DFT results

At the DFT-PBEsol level, tetragonal BaPdSnSi$_{2}$ (space group I4mm) (+1.5% shear strain between [001] and [110]) shows a computed band gap of 0.0 eV.
According to DFT-PBEsol, triclinic Ag$_{4}$Sn$_{2}$S$_{2}$Te$_{3}$Se (space group P1) has a volume of 28 Å³ per atom.
At the DFT-PBEsol level, tetragonal YPt$_{3}$B (space group P4mm) shows a density of states within about 0.2 eV of the Fermi level of 0.182 states/eV per atom, a shear modulus (Hill average) of 63.35 GPa, a Young's modulus (Hill average) of 172.2 GPa, an elastic constant C11 of 281.2 GPa, an elastic constant C12 of 167.1 GPa and an elastic constant C13 of 164.4 GPa.
At the PET-OMAD-S (machine-learned potential) level, monoclinic Zn$_{7}$SeS$_{5}$Te (space group Cm) shows a transverse speed of sound in a polycrystal of 2.582 km/s and an elastic Debye temperature of 312.5 K.
At the DFT-r2SCAN level, tetragonal NaErO$_{2}$ (space group I4$_{1}$/amd) shows a net magnetic moment of 0.8 μB per atom.
At the DFT-HSE06 level, Ti3IrGa5 (space group P-62m) (on the lattice of Zr3IrGa5) shows a density of states within about 0.2 eV of the Fermi level of 0.436 states/eV per atom.
At the r2SCAN-L level, Hf2TiTe6 (space group P-3m1) (-2% biaxial strain in the (0001) plane) shows a density of states within about 0.2 eV of the Fermi level of 0.328 states/eV per atom.
According to BEEF-vdW, Ba2CoGe (space group Cm) (remark: doubtful) has a net magnetic moment of 0.3 μB per atom.
According to DFT-r2SCAN, BaRh2In (space group R-3m) has a resistivity from phonons at 300 K (in the basal plane) of 39.42 μΩ cm, a resistivity from phonons at 300 K (along c) of 145.5 μΩ cm, an electron-phonon coupling constant λ of 1.008 and an electrons' mean free path at 300 K of 5.260 nm.
According to DFT (LDA), Zr2CuAs4 (space group P-4m2) (remark: doubtful: it includes the strain energy of another functional's geometry) has a formation energy of -0.8 eV per atom.
According to DFT-HSE06, ZrSnSe2Te2 (space group P3m1) (remark: doubtful: it includes the strain energy of another functional's geometry) has a formation energy of -0.8 eV per atom.
According to DFT-r2SCAN, tetragonal Cs$_{5}$AuS$_{2}$Se (space group P4/mmm) has a density of 3.530 g/cm³, a mean distance to the nearest neighbour of 3.070 Å, a lattice constant a of 6.542 Å, a lattice constant c of 11.04 Å and a mean distance from S to its nearest neighbour of 2.291 Å.
According to DFT-PBEsol, trigonal NaCu$_{3}$Se$_{2}$ (space group P$\bar{3}$m1) has a formation energy of -0.3 eV per atom.
At the PET-MAD-S 1.6 (machine-learned potential) level, monoclinic Sr$_{2}$CaSnSe$_{4}$ (space group P2/m) shows a formation energy of -1.9 eV per atom.
At the BLYP level, tetragonal SrAg$_{2}$Se$_{2}$ (space group I4/mmm) (remark: doubtful) shows a hole mass (harmonic mean over directions) of 0.832 m_e.
At the optB88-vdW level, rhombohedral HfSeH$_{2}$ (space group R$\bar{3}$m) shows a formation energy of -0.8 eV per atom.
At the DFT-PBEsol level, TiCoAgCu (space group F-43m) shows a net magnetic moment of 0.2 μB per atom.
At the DFT-PBEsol level, hexagonal Na$_{3}$Sb (space group P6$_{3}$/mmc) shows a bulk modulus of 21 GPa.
According to EAM (force field), TiAgAl5 (space group P4/mmm) has a shear modulus (Hill average) of 25.93 GPa, a Young's modulus (Hill average) of 70.64 GPa, an elastic constant C11 of 107.8 GPa, an elastic constant C12 of 71.59 GPa, an elastic constant C13 of 74.90 GPa and an elastic constant C33 of 112.2 GPa.
According to rVV10, monoclinic LaGe (space group P2$_{1}$/m) has a computed band gap of 0.0 eV. As measured, LaGe (Pnma) has a band gap of 0 eV (a metal, no gap).
According to MS2, orthorhombic TaMoAu$_{2}$ (space group Pmmm) has a computed band gap of 0.0 eV.
According to PBEsol+DMFT, YRuSi (space group P4/nmm) has a largest lasting moment of a d shell in the paramagnet of 0.059 μB, a largest instantaneous moment of a d shell of 1.428 μB and a mass enhancement of the quasiparticles of 1.044.
According to DFT-HSE06, YbAg2Si2 (space group Fmmm) has a computed band gap of 0.0 eV.
At the DFT-HSE06 level, beta-Co$_{2}$As$_{2}$O$_{7}$ (space group C2/m) (remark: doubtful: two programs disagree under PBEsol) shows a shortest distance from O to its first shell of neighbours of 1.672 Å and a longest distance from O to its first shell of neighbours of 1.705 Å.